Computed values

DFT-HSE06 predicts that Ti5MoRu4 (P4/mmm) has a density of states within about 0.2 eV of the Fermi level of 0.359 states/eV per atom.
MACE-MPA-0 (machine-learned potential) predicts that FeIr2Al3 (P4/mmm) has an elastic constant C44 of 133.3 GPa, a Poisson's ratio (Hill average) of 0.270, a longitudinal speed of sound in a polycrystal of 5.982 km/s, a transverse speed of sound in a polycrystal of 3.358 km/s and an elastic Debye temperature of 473.6 K.
DFT (LDA) predicts that Sn2Si5C (I-4) has a calculated smallest direct gap of 0.276 eV.
DFT-PBEsol gives Ag8In3 (C2/m) (strained +1.2% in shear between [100] and [010]) a calculated band gap of 0.00 eV.
DFT-PBEsol gives 3R-silver indium oxide (strained +1.2% in shear between [11-20] and [0001]) a calculated band gap of 0.25 eV. In experiments on unstrained AgInO2 (3-layer polytype, R-3m), the band gap is 2.05 eV (powder, diffuse reflectance).
DFT-PBEsol gives Co2Pt (C2/m) (ferromagnetic order) a density of states within about 0.4 eV of the Fermi level of 1.168 states/eV per atom, a spin polarisation near the Fermi level of -52.26 % and a largest spin moment on one atom of 1.726 μB.
PET-OMat-S (machine-learned potential) gives Sr2HfNiO6 (P4/mmm) a lowest optical phonon at the zone centre (negative if imaginary) of 81.13 cm⁻¹.
PET-OMat-S (machine-learned potential) gives FeZn2Al6 (P-62m) (+1% biaxial strain in the (0001) plane) an energy relative to the unstrained cell of 1.472 meV/atom and a mean in-plane stress, positive in tension of 1.531 GPa.
DFT (LDA) gives NbWCoCu (Pmm2) a volume of 13.2 Å³/atom.
HISS gives ScTe (P63/mmc) (-0.75% biaxial strain in the (10-10) plane) an energy relative to the unstrained cell of 1.034 meV/atom and a mean in-plane stress, positive in tension of -0.818 GPa.
HISS predicts that 2H-molybdenum ditelluride (P6_3/mmc) ((11-20) biaxial strain, ε = +0.75%) has a calculated band gap of 1.26 eV. In experiments on unstrained MoTe2 (2H, P63/mmc), the band gap is 0.88 eV (300 K, infrared measurement at ambient conditions).
DFT-r2SCAN predicts that Ca3V2O8 (calcium orthovanadate) (C2/m) (ε_[010] = -1.5%, uniaxial) has a longest distance from V to its first shell of neighbours of 1.734 Å and a mean transverse strain of 0.420 %.
SevenNet-l3i5 (machine-learned potential) predicts that ordered Hf0.2Ti0.8C (R-3m) has a volume of 10.7 Å³/atom.
DFT-HSE06 gives ordered ScP0.5Sb0.5 (P6_3/mmc) a lowest optical phonon at the zone centre (negative if imaginary) of 79.97 cm⁻¹.
DFT-PBEsol gives gamma-titanium aluminide (P4/mmm) (ε_[001] = +1%, uniaxial) a calculated band gap of 0.00 eV. In experiments on unstrained TiAl (phase not stated), the band gap is 0 eV (metallic, no gap).
r2SCAN+D3(BJ) predicts that MnO3Cl (Cmc2_1) (external pressure of 4 GPa) has a volume of 14.2 Å³/atom.
DFT-PBEsol predicts that PtCo5Al6 (Cmmm) (external pressure of 4 GPa) has a density of states within about 0.4 eV of the Fermi level of 0.502 states/eV per atom, a spin polarisation near the Fermi level of 19.45 % and a largest spin moment on one atom of 0.301 μB.
DFT-PBEsol gives CsKLiSb (P21/m) a lowest optical phonon at the zone centre (negative if imaginary) of 40.70 cm⁻¹.
DFT-PBEsol predicts that Ta2TiVO8 (Cmmm) has a volume of 11.0 Å³/atom.
DFT-r2SCAN predicts that LiCa2AgP2 (P-6m2) has a bulk modulus of 61 GPa.
DFT-r2SCAN gives ZrSc2Pt3In3 (Amm2) a formation energy of -1.01 eV/atom.
rev-vdW-DF2 predicts that W3Se3S2Te (Cm) has an onset of strong absorption (10 per μm) of 1.744 eV, a reflectance at 589 nm of 44.17 %, a refractive index at 589 nm of 4.748, an extinction coefficient at 589 nm of 0.989, a refractive index at 193 nm of 1.774 and an extinction coefficient at 193 nm of 2.376.
DFT-r2SCAN gives LaIrSi2 (Cmcm) a density of states within about 0.2 eV of the Fermi level of 0.491 states/eV per atom.
rVV10 predicts that C20H17ClN2O4 (P1) (external pressure of 4.5 GPa) (remark: doubtful) has a hole mass (harmonic mean over directions) of 2.322 m_e.
DFT-PBEsol predicts that K2CaBr4 (I4/mmm) (in the unit cell of Rb2CaBr4) has an electron effective mass of 0.39 m_e.
rVV10 predicts that In4Te2SeS (R3m) has a shear modulus (Hill average) of 13.27 GPa, a Young's modulus (Hill average) of 34.30 GPa, an elastic constant C11 of 54.99 GPa, an elastic constant C12 of 19.32 GPa, an elastic constant C13 of 17.19 GPa and an elastic constant C33 of 36.04 GPa.
WC predicts that CdO (cadmium oxide) (Fm-3m) has a density of states within about 0.2 eV of the Fermi level of 0.246 states/eV per atom and a mean Fermi velocity of 2.324 10⁵ m/s.
PET-MAD-S 1.6 (machine-learned potential) gives RbAg2TlSe2 (C2/m) a volume of 28.1 Å³/atom.
v2-sregTM gives ScRhIn5 (P4/mmm) (ε_[100] = -0.5%, uniaxial) a density of states within about 0.2 eV of the Fermi level of 0.321 states/eV per atom.
PBEsol+DMFT predicts that Fe4Pd4Pt5 (I4/m) has a largest lasting moment of a d shell in the paramagnet of 2.808 μB and a largest instantaneous moment of a d shell of 2.967 μB.
SevenNet-0 (machine-learned potential) gives LuNi4Ga2Al (R-3m) (remark: without LO-TO splitting) a highest zone-center phonon of 351 cm-1.
DFT-PBEsol gives Ti2TaMo (P4/mmm) (in the unit cell of Ti2TaFe) a density of states within about 0.2 eV of the Fermi level of 1.356 states/eV per atom and a mean Fermi velocity of 3.918 10⁵ m/s.